tetragonal PtPdCo2 (space group P4/mmm, tetragonal)
functional: DFT (LDA)
net magnetization: 1.12 μB per atom

rhombohedral ZnCd3SeTe3 (space group R3m, rhombohedral)
functional: Stillinger-Weber (force field)
single-crystal elastic constant C44: 21.11 GPa
VRH Poisson's ratio: 0.295
speed of sound (longitudinal, polycrystalline): 3.713 km/s
transverse sound velocity vt of the polycrystalline aggregate: 2.000 km/s
θD from the mean sound velocity: 211.8 K

tetragonal GaZnBaSi2 (space group I-4m2, tetragonal)
functional: PET-MAD-S 1.6 (machine-learned potential)
compression modulus: 60 GPa

ThSiSe (space group I4/mmm)
functional: optB88-vdW
density of states within about 0.2 eV of the Fermi energy: 0.170 states/eV per atom

rhombohedral HfAg2I6 (space group R-3, rhombohedral)
functional: rVV10
compression modulus: 21 GPa

orthorhombic SiS2 (space group Ibam, orthorhombic)
functional: DFT-HSE06
atomic volume: 25.0 A^3/atom
measured: SiS2 (I-42d): volume 21.34 Å³/atom (diffraction)

TlMgScCl6 (space group P312)
functional: DFT-HSE06
calculated minimum direct band gap: 5.032 eV
hole eff. mass (directional harmonic avg.): 0.739 m_e
GH: 7.97 GPa
modulus of elasticity (Hill average): 20.91 GPa
single-crystal elastic constant C11: 40.82 GPa
single-crystal elastic constant C12: 17.90 GPa

TiMo2Si2C5 (space group R3m), +1% biaxial strain in the (0001) plane
functional: DFT-PBEsol
lowest zone-centre optic mode frequency (negative when imaginary): 58.19 cm-1

hexagonal Hg4AuZr (space group P6/mmm, hexagonal)
functional: DFT-HSE06
enthalpy of formation: -0.03 eV per atom

monoclinic ZrHfSr2P4 (space group P2/m, monoclinic)
functional: DFT-r2SCAN
density of states within about 0.2 eV of the Fermi energy: 0.098 states/eV per atom
GH: 55.89 GPa
modulus of elasticity (Hill average): 136.6 GPa
VRH Poisson's ratio: 0.222
speed of sound (longitudinal, polycrystalline): 5.512 km/s
transverse sound velocity vt of the polycrystalline aggregate: 3.294 km/s

orthorhombic RuTiK2O6 (space group Amm2, orthorhombic)
functional: DFT-PBEsol
remark: without LO-TO splitting
maximum zone-center phonon frequency (no LO-TO splitting): 862 cm-1

tetragonal Ga2ZnPd4Sc (space group P4/mmm, tetragonal)
functional: MACE-MPA-0 (machine-learned potential)
remark: doubtful: it relaxed to a cell whose proportions differ from the given one's by over 8%; without LO-TO splitting
maximum zone-center phonon frequency (no LO-TO splitting): 222 cm-1

monoclinic ordered Al1.5Ga0.5O3 (space group Pc, monoclinic), ε_[010] = -2%, uniaxial
functional: HSE06+BSE
BSE refractive index at 589 nm: 1.915

tetragonal AgSc2Cd (space group P4/mmm, tetragonal)
functional: PET-OMat-S (machine-learned potential)
GH: 30.89 GPa
modulus of elasticity (Hill average): 80.85 GPa
single-crystal elastic constant C11: 95.03 GPa
single-crystal elastic constant C12: 58.90 GPa
single-crystal elastic constant C13: 59.80 GPa
single-crystal elastic constant C33: 87.82 GPa

Mg2TaN3 (space group C2/m)
functional: PET-OMAD-S (machine-learned potential)
atomic volume: 10.3 A^3/atom

tetragonal In2AuSrGe (space group I4mm, tetragonal), ε_[110] = +0.5%, uniaxial
functional: DFT-HSE06
density of states within about 0.2 eV of the Fermi energy: 0.218 states/eV per atom
E(ε) − E(0): 0.135 meV/atom
uniaxial stress (+ tensile, − compressive): 0.373 GPa

RbMgAuS2 (space group Cmme)
functional: DFT-PBEsol
calculated Eg: 2.06 eV

tetragonal Ir4TiMg3 (space group P4/mmm, tetragonal)
functional: SevenNet-0 (machine-learned potential)
enthalpy of formation: -0.58 eV per atom

tetragonal Cu3Ti5 (space group P4/mmm, tetragonal)
functional: HISS
atomic volume: 15.0 A^3/atom

rhombohedral ZnCaAsI (space group R-3m, rhombohedral)
functional: HSE06+D3
calculated minimum direct band gap: 1.550 eV

hexagonal Hf5Sc (space group P-62m, hexagonal)
functional: DFT-r2SCAN
theoretical density: 11.51 g/cm^3
⟨dNN⟩: 3.123 angstrom
a-axis length: 5.568 angstrom
lattice parameter c: 5.036 angstrom
average distance d_avg from Hf to the 12 nearest atoms: 3.170 angstrom

LiBa2AgAs2 (space group P-6m2)
functional: DFT-PBEsol
compression modulus: 46 GPa

orthorhombic AlInCuZr (space group Pmmm, orthorhombic)
functional: DFT-PBEsol
enthalpy of formation: -0.32 eV per atom

V2CGe (space group R-3m)
functional: DFT-r2SCAN
(ρλ)_ab: 6.592 10⁻¹⁶ Ω m²
bulk resistivity × MFP, c direction: 8.129 10⁻¹⁶ Ω m²

trigonal HfLiSe2 (space group P-3m1, trigonal)
functional: DFT-r2SCAN
density of states within about 0.4 eV of the Fermi energy: 0.362 states/eV per atom
Γ-point frequency of the computational cell's topmost phonon branch: 310.9 cm-1

orthorhombic PtPd3Ti2Zr2Si4 (space group Fmm2, orthorhombic)
functional: r2SCAN+D3(BJ)
hole eff. mass (directional harmonic avg.): 0.666 m_e
mixing enthalpy with respect to P-4m2 ZrTiPt2Si2 and P-4m2 ZrTiPd2Si2: 0.695 meV/atom

tetragonal Bi3GaIn2 (space group I-4m2, tetragonal)
functional: TASK
density of states within about 0.2 eV of the Fermi energy: 0.029 states/eV per atom

rhombohedral VS2 (space group R-3m, rhombohedral), constrained to the TaS2 lattice
functional: DFT-HSE06
remark: doubtful
calculated Eg: 0.28 eV

orthorhombic AuCu (space group Pmma, orthorhombic)
functional: DFT-PBEsol
density of states within about 0.2 eV of the Fermi energy: 0.272 states/eV per atom
average Fermi velocity: 10.52 10⁵ m/s

triclinic KI2 (space group P-1, triclinic)
functional: DFT-PBEsol
Γ-point frequency of the computational cell's topmost phonon branch: 165.5 cm-1

trigonal Ir2MoSi2 (space group P-3m1, trigonal)
functional: vdW-DF-cx
atomic volume: 14.8 A^3/atom

tetragonal Zr2La2O5S2 (space group I4/mmm, tetragonal), under an applied pressure of 6 GPa
functional: DFT-HSE06
atomic volume: 17.1 A^3/atom